First-principles data

Formula  Space group  Case  expt.  Functional  Volume [Å³ per atom]
Li<sub>3</sub>BiSe<sub>3</sub>S  No. 8  -  -  BEEF-vdW  25.6
SbSeBr  P21/m  -  -  LDA  28.6
RbO<sub>2</sub>Cl  No. 63  -  -  GGA-PBEsol  20.0
CH<sub>2</sub>N<sub>4</sub>  No. 1  -  -  r²SCAN+D3(BJ)  10.0
CdSiBr6  R-3  -  -  SG4  26.6
Ga<sub>3</sub>PSb<sub>2</sub>  No. 156  -  -  r²SCAN  25.9
ordered GaP<sub>0.25</sub>As<sub>0.75</sub>  No. 215  -  -  GGA-PBEsol  22.0
intermetallic YZrAl<sub>4</sub>  No. 216  -  -  SOGGA  18.4
CuO (copper oxide)  No. 160  -  CuO (C2/c): volume = 9.85 Å³/atom (diffraction)  HSE06  11.2
Pt  No. 225  under uniaxial strain of +3% in the [111] direction  unstrained Pt (Fm-3m): volume = 15.08 Å³/atom (diffraction)  AM05  15.0
ZnO  F-43m  -  ZnO (P63mc): volume = 11.80 Å³/atom (diffraction)  optB86b-vdW  12.1
Sr<sub>3</sub>ZnGe<sub>3</sub>Si<sub>2</sub>  No. 189  -  -  r²SCAN  24.3
Ag2VPO6  C2/m  at 6 GPa  Ag2VPO6 (C2/m) at ambient pressure: volume = 12.33 Å³/atom (diffraction)  r²SCAN  11.4
intermetallic Fe<sub>5</sub>NiGa<sub>2</sub>  No. 139  under biaxial strain of -1% in the (100) plane  -  CHGNet 0.3.0 (machine-learned potential)  11.8
intermetallic YAl<sub>2</sub>  No. 191  under biaxial strain of +2% in the (0001) plane  -  TPSS  21.1
ordered PtSe<sub>0.5</sub>S<sub>0.5</sub>  No. 69  -  -  PET-OMAD-S (machine-learned potential)  19.8
ordered Mg<sub>0.75</sub>Cd<sub>0.25</sub>S<sub>0.25</sub>Se<sub>0.25</sub>Te<sub>0.5</sub>  No. 8  at 3 GPa  -  PET-MAD-S 1.6 (machine-learned potential)  27.5
ordered ZrS<sub>1.5</sub>Te<sub>0.5</sub>  No. 156  -  -  r²SCAN+rVV10  24.8
SrAs  Immm  -  -  optB88-vdW  33.0
WIrGe (tungsten iridium germanide)  No. 216  -  -  r²SCAN  17.2
LaPtC<sub>2</sub> (lanthanum platinum carbide)  No. 38  -  -  GGA-PBEsol  15.1
intermetallic HfZr<sub>4</sub>Zn  No. 123  -  -  GGA-PBEsol  20.7
ZnTe (zinc telluride)  No. 216  -  volume = 28.08 Å³/atom (diffraction)  WC  27.7
ordered Hf<sub>0.25</sub>Zr<sub>0.75</sub>O<sub>2</sub>  No. 121  -  -  r²SCAN  11.2